Calculated properties

| compound | space group | system | functional | remark | result | expt. |
|---|---|---|---|---|---|---|
| Ti3VC3N | R3m | - | HSE | - | electronic density of states near the Fermi level (within about 0.4 eV) 0.249 states/eV per atom | - |
| ZnCd4Se2Te3 | Imm2 | - | BEEF-vdW | - | electron band mass 0.06 m0 | - |
| Al3NiCoRu | P3m1 | silicon substituting for aluminum (next to 6 Al, 3 Co, 2 Ni and 3 Ru), on 1 of 18 sublattice sites | r²SCAN | - | ΔE_sub 0.40 eV | - |
| FeYGe2 | R-3m | (11-20) slab, 8.0 Å slab | HSE | not the ground state; doubtful: it includes the strain energy of another functional's geometry | E_surf 0.81 J/m^2 | - |
| BiMnNa | P4/nmm | - | LDA | - | largest atomic spin magnetic moment 3.506 μB | ordered moment 4.58 μB (PbFCl type, for Mn, extrapolated to 0 K) |
| MgCaP | I4/mmm | (100) slab, 6.1 Å slab | LDA | - | E_surf 1.15 J/m^2 | - |
| VTiNb2O8 | Cmmm | - | HSE | doubtful: it includes the strain energy of another functional's geometry | E_f -2.83 eV/atom | - |
| LaCN2Cl | P21/m | - | r²SCAN | - | E_f -1.52 eV/atom | - |
| Pt2Si3 | P63/mmc | rhodium substituting for platinum, x_Rh = 6.25% | GGA-PBEsol | - | electronic density of states near the Fermi level (within about 0.4 eV) 0.294 states/eV per atom | - |
| AlAg3Au12 | P4/mmm | - | TM | - | electronic density of states near the Fermi level (within about 0.4 eV) 0.302 states/eV per atom | - |
| SnTiMg2 | P4/mmm | - | HSE12 | - | electronic density of states near the Fermi level (within about 0.4 eV) 0.369 states/eV per atom | - |
| SnCuAg | F-43m | indium substituting for silver, on 1 of 8 sublattice sites | GGA-PBEsol | - | ΔE_sub -0.38 eV | - |
| Rh4IrNb5 | P4/mmm | (110) slab, 6.0 Å slab | GGA-PBEsol | - | electronic density of states near the Fermi level (within about 0.2 eV) 1.043 states/eV per atom | - |
| CuClI | P-1 | (100) slab, 16.2 Å slab | GGA-PBEsol | - | E_surf 0.23 J/m^2 | - |
| NbV5Mo2 | I4/mmm | neutral Nb vacancy, 32-atom cell | GGA-PBEsol | - | electronic density of states near the Fermi level (within about 0.4 eV) 1.284 states/eV per atom | - |
| LaPd6Cu6 | C2/m | neutral Cu vacancy (site 2 of 2), 26-atom cell, from the pure elements | BEEF-vdW | doubtful: it includes the strain energy of another functional's geometry | ΔE_f 0.85 eV | - |
| CsHSe | R3m | (11-20) surface, 11.2 Å film | HSE | doubtful: it includes the strain energy of another functional's geometry | E_surf 0.16 J/m^2 | - |
| WTi2 | I4/mmm | - | LDA | doubtful: it includes the strain energy of another functional's geometry | E_f 0.05 eV/atom | - |
| Zr3Rh2AuAl3 | P-62m | (10-10) surface, 18.8 Å film | MS-B86bl | doubtful: it includes the strain energy of another functional's geometry | E_surf 2.07 J/m^2 | - |
| PdPt2LaSi2 | P-3m1 | (10-10) slab, 10.9 Å slab | GGA-PBEsol | - | electronic density of states near the Fermi level (within about 0.2 eV) 0.476 states/eV per atom | - |
| In4Rh2Ir | R-3m | - | r²SCAN | - | unit-cell parameter a 4.513 Å; unit cell dimension c 21.86 Å; density ρ 11.08 g/cm³; mean NN distance 2.724 Å; minimum interatomic distance 2.705 Å | - |
| Sn2Au3Mg8 | Cmmm | (010) slab, 20.5 Å slab | r²SCAN | - | mean NN distance 2.800 Å; film thickness t from the outermost nuclear positions 20.53 Å; minimum interatomic distance 2.691 Å | - |
| pyrochlore calcium pyroniobate | - | chromium substituting for niobium, on 1 of 8 sublattice sites | GGA-PBEsol | - | ΔE_sub 4.17 eV | - |
| Cu3Sn | P63/mmc | (10-10) surface, 9.5 Å film | HISS | - | theoretical E_g 0.00 eV | bulk Cu3Sn (Cmcm): band gap 0 eV (metallic, no gap) |
| Ag2Pd6Ge | P-62m | neutral antisite germanium on the silver sublattice, 27 atoms/cell | r²SCAN | - | electronic density of states near the Fermi level (within about 0.4 eV) 0.416 states/eV per atom | - |
| Sr3AsClBr2 | P4/mmm | iodine substituting for bromine, on 1 of 8 sublattice sites | r²SCAN | - | unit-cell parameter a 6.186 Å; unit cell dimension c 6.315 Å; average distance from the dopant site to its 4 nearest neighbors 3.224 Å; volume change per atom 1.267 % | - |
| BaPd4B | Pnma | Pt substituting for Pd (11-fold site), 1 in 16 | r²SCAN+SOC | doubtful: it includes the strain energy of another functional's geometry | ΔE_sub -0.18 eV | - |
| AuSbS2 | P-1 | (010) slab, 11.6 Å slab | HSE | - | theoretical E_g 1.47 eV | - |
| Ag2Zn3Ga2 | C2/m | (001) surface, 13.0 Å film | r²SCAN | - | mean NN distance 2.662 Å; film thickness t from the outermost nuclear positions 11.99 Å; minimum interatomic distance 2.626 Å | - |
| Zr8Sn | I4/mmm | (110) surface, 6.8 Å film | r²SCAN | - | mean NN distance 3.054 Å; film thickness t from the outermost nuclear positions 4.350 Å; minimum interatomic distance 3.042 Å | - |
| AgSrO2 | P4/mmm | neutral hydrogen interstitial defect, vs. pure elements, 32 atoms/cell | MS-B86bl | doubtful: it includes the strain energy of another functional's geometry | ΔE_f -0.20 eV | - |
| SrBa2Ge6 | Immm | (100) slab, 4.7 Å slab | GGA-PBEsol | - | CBM depth below vacuum 2.50 eV | - |